crystal; symmetry; system; expt.; theory; result
ordered Na₀.₅Li₀.₅MnCl₃; P2₁2₁2, no. 18; -; -; DFT-r2SCAN; net spin moment 0.0 μ_B/atom
Cs₃PdC₃N₃; P6̄2m, no. 189; -; -; DFT-HSE06; calculated E_gap 3.0 eV
InTi₃O; Pm3̄m, no. 221; -; -; DFT-PBE; net spin moment 0.3 μ_B/atom
FeCe₂Sb₄; P4̄m2, no. 115; -; -; DFT-r2SCAN; calculated E_gap 0.0 eV
Pb2Th3O8; I4/mmm; compare: mixture; -; PBE against the same mixture; PBE energy relative to the mixture of competing phases 20 meV atom⁻¹
LaRhIn4; Pmma; -; -; DFT-r2SCAN; net spin moment 0.0 μ_B/atom
Fe3Br5F; P31m; -; -; r2SCAN+U+rVV10; volume 24 Å^3/atom
lanthanum lutetium oxide; R3c, no. 161; -; -; DD-RSH-CAM with spin-orbit coupling; calculated lowest direct band-to-band transition energy minus band gap in DD-RSH-CAM 0.16 eV
AgCuRb₂C₄; I4/mmm, no. 139; -; -; DFT-r2SCAN; r2SCAN electronic dielectric constant 3.34
NbThSe₂Br₆; C2/m, no. 12; -; -; r2SCAN+rVV10; volume 29 Å^3/atom
Cu₂GdI₅; I4/m, no. 87; -; -; r2SCAN+rVV10; "ρ_calc 5.64 g/cm^3; E_hull (compound itself excluded from the hull) 63 meV atom⁻¹; energy of cohesion 3.30 eV atom⁻¹"
Mg₃LaAs₃; R3m, no. 160; -; -; r2SCAN+rVV10; volume 23 Å^3/atom
CoCsS₂; Immm, no. 71; -; -; DFT-r2SCAN; "ρ_calc 3.69 g/cm^3; E_hull (compound itself excluded from the hull) 2 meV atom⁻¹; energy of cohesion 3.69 eV atom⁻¹"
RbYTe2; P-3m1; -; -; r2SCAN+rVV10; enthalpy of formation -1.6 eV atom⁻¹
Mn₂O₄H; Pmc2₁, no. 26; -; -; DFT-r2SCAN; "modulus of elasticity in shear 65 GPa; Young's modulus 163 GPa"
vacancy-ordered double perovskite cesium hexachlorotitanate; -; -; formation enthalpy -1797 kJ/mol; r2SCAN+U+rVV10; enthalpy of formation -2.1 eV atom⁻¹
ZnBa₂As₂; Ibam, no. 72; -; volume 30.14 Å³/atom (200 K, diffraction); HSEsol; volume 30 Å^3/atom
Tl₂MnTe₂O₆; R3̄m, no. 166; -; -; DFT-r2SCAN; enthalpy of formation -1.2 eV atom⁻¹
BaSm2PdO5; P4/mbm; -; -; DFT-PBE; "ρ_calc 7.75 g/cm^3; E_hull (compound itself excluded from the hull) -7 meV atom⁻¹"
PdTl₂Cl₆; Fm3̄m, no. 225; -; -; r2SCAN+rVV10; calculated E_g (direct) 1.01 eV
U₂Mg₂N₅; Cmmm, no. 65; -; -; DFT-PBE; volume 15 Å^3/atom
FeThI5Br; P-1; -; -; r2SCAN+U; volume 47 Å^3/atom
Tc₂V₃F₁₅; C2, no. 5; -; -; r2SCAN+U; "largest local moment 2.07 μ_B; volume magnetization μ_0M 0.08 T; magnitude of the spin polarization at the Fermi level 100 %; energy by which FM order is favored over the best competing order -114 meV per magnetic atom"
rocksalt manganese(II) oxide; Fm3̄m, no. 225; start: HSE06; -; spin-polarised G0W0@HSE06 (with PBEsol+U's spin-orbit coupling added); "E_g (HSE06+G0W0+SOC) 3.64 eV; CBM spin splitting (G0W0+SOC, HSE06 starting point) 0.00 eV; offset of the lowest unoccupied d level above the conduction band edge from HSE06-based G₀W₀ including spin-orbit coupling 2.06 eV"